Task: estimate the SevenNet-0 (machine-learned potential) result for tetragonal Nb4N3 (+1% isotropic strain within the (001) plane).
Answer: volume 12 Å³ per atom

Q: What does r²SCAN give for tetragonal intermetallic FePd3 (space group P4/mmm, tetragonal) (remark: not the ground state)?
A: The volume is 14 Å³ per atom.

Q: What does PBE give for orthorhombic intermetallic MgPb (space group Pmma, orthorhombic) (-1.5% isotropic strain within the (001) plane)?
A: The volume is 27 Å³ per atom.

Q: What does PET-MAD-S 1.6 (machine-learned potential) give for trigonal HfSi2C3 (space group P3m1, trigonal)?
A: The volume is 12 Å³ per atom.

Q: What does SevenNet-0 (machine-learned potential) give for Al2S2Te (space group I41md)?
A: The volume is 26 Å³ per atom.

Task: estimate the PBEsol result for rhombohedral HfTi3C3N (space group R3m, rhombohedral) (-0.5% isotropic strain within the (0001) plane).
Answer: volume 10 Å³ per atom

Q: What does PBE+D3(BJ) give for monoclinic WReS2Se2 (space group Pm, monoclinic) (+3% isotropic strain within the (001) plane)?
A: The volume is 19 Å³ per atom.

Q: What does r²SCAN give for CuO (space group Fm-3m)?
A: The volume is 9 Å³ per atom.
Experimentally, CuO (C2/c) has a volume of 10.13 Å³/atom (diffraction).

Task: estimate the LDA result for orthorhombic intermetallic Ni5AuZn6 (space group Pmmm, orthorhombic) (+3% isotropic strain within the (100) plane).
Answer: volume 12 Å³ per atom

Q: What does PBEsol give for HfZrNb2O8 (space group Pmm2)?
A: The volume is 10 Å³ per atom.

Q: What does PET-MAD-S 1.6+D3(BJ) (machine-learned potential) give for CuZn2GaS4 (space group I-42m) (+1% uniaxial strain along [001])?
A: The volume is 19 Å³ per atom.
In the lab, unstrained CuZn2GaS4 (I-42m) shows a volume of 19.03 Å³/atom (299 K, diffraction).

Task: estimate the PBE+D3(BJ) result for monoclinic P2S3 (space group C2/m, monoclinic).
Answer: volume 19 Å³ per atom

Q: What does LDA give for CrBO3 (space group R-3c)?
A: The volume is 8 Å³ per atom.
In experiments on it, the volume is 8.59 Å³/atom (diffraction).

Q: What does rigid-ion Morse (force field) give for tetragonal Ba4Zr3TiO12 (barium zirconium titanium oxide) (space group P4/mmm, tetragonal)?
A: The volume is 14 Å³ per atom.

Task: estimate the CHGNet 0.3.0 (machine-learned potential) result for trigonal InGa2PAs2 (space group P3m1, trigonal) (-1.2% [1-100] uniaxial strain).
Answer: volume 24 Å³ per atom

Q: What does SevenNet-l3i5 (machine-learned potential) give for bronze-phase TiO2?
A: The volume is 12 Å³ per atom.
Measurements on TiO2 (P42/mnm) find a volume of 10.38 Å³/atom (diffraction).